Simulation summary

rock salt tantalum(IV) carbide (space group Fm-3m), +3.6% [001] uniaxial strain, lateral dimensions fixed by DFT (PBEsol) (remark: doubtful) -> resistivity from phonons at 300 K (in the basal plane) 17.63 μΩ cm, resistivity from phonons at 300 K (along c) 32.80 μΩ cm, electron-phonon coupling constant λ 1.047, electrons' mean free path at 300 K 3.577 nm; vs experimental value: unstrained TaC (NaCl type, Fm-3m): resistivity = 30 μΩ cm; unstrained TaC (cubic (A1), Fm-3m): resistivity = 25 μΩ cm; unstrained TaC (rock salt, Fm-3m): electron–phonon coupling constant = 0.65 (powder, by McMillan's formula, specific heat and Tc with McMillan formula)
hexagonal tungsten monocarbide, [0001] axis strained uniaxially by -1.2% by DFT (PBEsol) -> resistivity from phonons at 300 K (in the basal plane) 9.769 μΩ cm, resistivity from phonons at 300 K (along c) 12.26 μΩ cm, electron-phonon coupling constant λ 0.154, electrons' mean free path at 300 K 24.93 nm; vs experimental value: unstrained WC (P-6m2): resistivity = 19 μΩ cm; unstrained WC (hexagonal, P-6m2): resistivity = 20 μΩ cm (293 K)
In2Ni3S2 shandite by DFT (PBEsol) -> resistivity from phonons at 300 K (in the basal plane) 27.32 μΩ cm, resistivity from phonons at 300 K (along c) 51.20 μΩ cm, electron-phonon coupling constant λ 0.262, electrons' mean free path at 300 K 6.851 nm
L12 Ir3Zr (space group Pm-3m), biaxially strained by +3% in the (001) plane by r2SCAN meta-GGA -> resistivity from phonons at 300 K (in the basal plane) 13.22 μΩ cm, resistivity from phonons at 300 K (along c) 12.11 μΩ cm, electron-phonon coupling constant λ 0.414, electrons' mean free path at 300 K 8.540 nm
tantalum niobium carbide (TaNbC) (space group P3m1), SL with (m, n) = (1, 1) by DFT (PBEsol) -> resistivity from phonons at 300 K (in the basal plane) 22.55 μΩ cm, resistivity from phonons at 300 K (along c) 18.68 μΩ cm, electron-phonon coupling constant λ 0.175, electrons' mean free path at 300 K 14.82 nm
hafnium tantalum carbide (HfTaC2) (space group P4/nmm), SL with (m, n) = (2, 2) by DFT (PBEsol) -> resistivity from phonons at 300 K (in the basal plane) 23.71 μΩ cm, resistivity from phonons at 300 K (along c) 23.70 μΩ cm, electron-phonon coupling constant λ 0.584, electrons' mean free path at 300 K 5.796 nm
CoTe (space group P63/mmc) by r2SCAN meta-GGA -> resistivity from phonons at 300 K (in the basal plane) 20.80 μΩ cm, resistivity from phonons at 300 K (along c) 20.46 μΩ cm, electron-phonon coupling constant λ 0.368, electrons' mean free path at 300 K 6.298 nm
intermetallic TiTaAl2 (space group I4/mmm) by r2SCAN meta-GGA -> resistivity from phonons at 300 K (in the basal plane) 15.95 μΩ cm, resistivity from phonons at 300 K (along c) 17.34 μΩ cm, electron-phonon coupling constant λ 0.369, electrons' mean free path at 300 K 7.931 nm
rock salt titanium(IV) carbide, biaxially strained by +2.4% in the (001) plane by r2SCAN meta-GGA -> resistivity from phonons at 300 K (in the basal plane) 15.39 μΩ cm, resistivity from phonons at 300 K (along c) 13.18 μΩ cm, electron-phonon coupling constant λ 0.230, electrons' mean free path at 300 K 18.91 nm; vs experimental value: unstrained TiC (Fm-3m): resistivity = 50 μΩ cm (293 K, density 4.5 g/cm3); unstrained TiC (cubic, Fm-3m): resistivity = 52.5 μΩ cm
cubic rhenium(VI) oxide, biaxially strained by -1% in the (111) plane by DFT (PBEsol) (remark: doubtful) -> resistivity from phonons at 300 K (in the basal plane) 4.882 μΩ cm, resistivity from phonons at 300 K (along c) 4.595 μΩ cm, electron-phonon coupling constant λ 0.185, electrons' mean free path at 300 K 28.57 nm; vs experimental value: unstrained ReO3 (Pm-3m): resistivity = 9.2 μΩ cm (295 K), resistivity = 10 μΩ cm (300 K)
palladium, [001] axis strained uniaxially by +2.4% by DFT (PBEsol) -> resistivity from phonons at 300 K (in the basal plane) 8.533 μΩ cm, resistivity from phonons at 300 K (along c) 8.292 μΩ cm, electron-phonon coupling constant λ 0.356, electrons' mean free path at 300 K 7.237 nm; vs experimental value: unstrained Pd (Fm-3m): resistivity = 10.8 μΩ cm (293 K); unstrained Pd (fcc, Fm-3m): resistivity = 10.2 μΩ cm (298 K)
Nb2AlC MAX phase (space group P63/mmc) by r2SCAN meta-GGA -> resistivity from phonons at 300 K (in the basal plane) 11.81 μΩ cm, resistivity from phonons at 300 K (along c) 59.93 μΩ cm, electron-phonon coupling constant λ 0.345, electrons' mean free path at 300 K 8.960 nm; vs experimental value: resistivity = 29 μΩ cm (300 K), resistivity = 39 μΩ cm (211 MAX phase, 300 K)
ditantalum silicide (space group I4/mcm), at p = 8 GPa by DFT (PBEsol) -> resistivity from phonons at 300 K (in the basal plane) 41.84 μΩ cm, resistivity from phonons at 300 K (along c) 24.62 μΩ cm, electron-phonon coupling constant λ 0.341, electrons' mean free path at 300 K 5.724 nm; vs experimental value: Ta2Si (I4/mcm) at ambient pressure: resistivity = 124 μΩ cm (293 K)
intermetallic AgAu3 (space group P-3m1) by DFT (PBEsol) -> resistivity from phonons at 300 K (in the basal plane) 2.489 μΩ cm, resistivity from phonons at 300 K (along c) 3.601 μΩ cm, electron-phonon coupling constant λ 0.175, electrons' mean free path at 300 K 33.37 nm
CaF2-type nickel disilicide, -2.25% [001] uniaxial strain, lateral dimensions fixed by r2SCAN meta-GGA -> resistivity from phonons at 300 K (in the basal plane) 10.96 μΩ cm, resistivity from phonons at 300 K (along c) 11.86 μΩ cm, electron-phonon coupling constant λ 0.258, electrons' mean free path at 300 K 14.74 nm; vs experimental value: unstrained NiSi2 (Fm-3m): resistivity = 50 μΩ cm (295 K), resistivity = 50 μΩ cm
NaCl-type lutetium monosulfide, biaxially strained by -0.75% in the (001) plane by DFT (PBEsol) -> resistivity from phonons at 300 K (in the basal plane) 18.74 μΩ cm, resistivity from phonons at 300 K (along c) 20.59 μΩ cm, electron-phonon coupling constant λ 0.691, electrons' mean free path at 300 K 4.788 nm
Cu (space group Fm-3m), +0.8% biaxial strain in the (001) plane by r2SCAN meta-GGA -> resistivity from phonons at 300 K (in the basal plane) 1.716 μΩ cm, resistivity from phonons at 300 K (along c) 1.728 μΩ cm, electron-phonon coupling constant λ 0.126, electrons' mean free path at 300 K 39.61 nm; vs experimental value: unstrained Cu (Fm-3m): electron–phonon coupling constant = 0.08 (femtosecond pump-probe reflectivity); unstrained Cu (fcc, Fm-3m): resistivity = 1.724 μΩ cm, resistivity = 1.7 μΩ cm (bulk)
strontium copper phosphide (SrCuP) (space group P63/mmc) by DFT (PBEsol) (remark: doubtful) -> resistivity from phonons at 300 K (in the basal plane) 56.49 μΩ cm, resistivity from phonons at 300 K (along c) 263.4 μΩ cm, electron-phonon coupling constant λ 0.141, electrons' mean free path at 300 K 12.38 nm
metallic silver, biaxially strained by +1.5% in the (001) plane by DFT (PBEsol) (remark: doubtful: the k-mesh, or the interpolation on it, may be too coarse) -> resistivity from phonons at 300 K (in the basal plane) 1.668 μΩ cm, resistivity from phonons at 300 K (along c) 1.668 μΩ cm, electron-phonon coupling constant λ 0.124, electrons' mean free path at 300 K 51.85 nm; vs experimental value: unstrained Ag (Fm-3m): electron–phonon coupling constant = 0.11 (tunnelling); unstrained Ag (cubic, Fm-3m): resistivity = 1.59 μΩ cm (293 K)
WC-type niobium(III) nitride (space group P-6m2), at p = 4.5 GPa by DFT (PBEsol) (remark: doubtful) -> resistivity from phonons at 300 K (in the basal plane) 26.14 μΩ cm, resistivity from phonons at 300 K (along c) 36.20 μΩ cm, electron-phonon coupling constant λ 0.103, electrons' mean free path at 300 K 21.69 nm; vs experimental value: NbN (phase not stated) at ambient pressure: resistivity = 78 μΩ cm, resistivity = 60 μΩ cm (293 K), electron–phonon coupling constant = 0.95 (femtosecond pump-probe reflectivity)
Hf2Ni (space group I4/mcm) by DFT (PBEsol) -> resistivity from phonons at 300 K (in the basal plane) 124.7 μΩ cm, resistivity from phonons at 300 K (along c) 99.96 μΩ cm, electron-phonon coupling constant λ 0.587, electrons' mean free path at 300 K 2.159 nm
titanium molybdenum nitride (TiMoN2) (space group P-6m2) by r2SCAN meta-GGA (remark: doubtful) -> resistivity from phonons at 300 K (in the basal plane) 33.27 μΩ cm, resistivity from phonons at 300 K (along c) 95.98 μΩ cm, electron-phonon coupling constant λ 0.173, electrons' mean free path at 300 K 8.251 nm
rock salt yttrium monoarsenide (space group Fm-3m), biaxially strained by -4.5% in the (001) plane by r2SCAN meta-GGA -> resistivity from phonons at 300 K (in the basal plane) 20.17 μΩ cm, resistivity from phonons at 300 K (along c) 29.74 μΩ cm, electron-phonon coupling constant λ 0.100, electrons' mean free path at 300 K 33.34 nm
hcp yttrium (space group P63/mmc) by r2SCAN meta-GGA -> resistivity from phonons at 300 K (in the basal plane) 89.83 μΩ cm, resistivity from phonons at 300 K (along c) 36.64 μΩ cm, electron-phonon coupling constant λ 0.712, electrons' mean free path at 300 K 1.981 nm; vs experimental value: resistivity = 72 μΩ cm (α, hcp, in the basal plane, 298 K), resistivity = 35 μΩ cm (hexagonal, along c), electron–phonon coupling constant = 0.3 (α)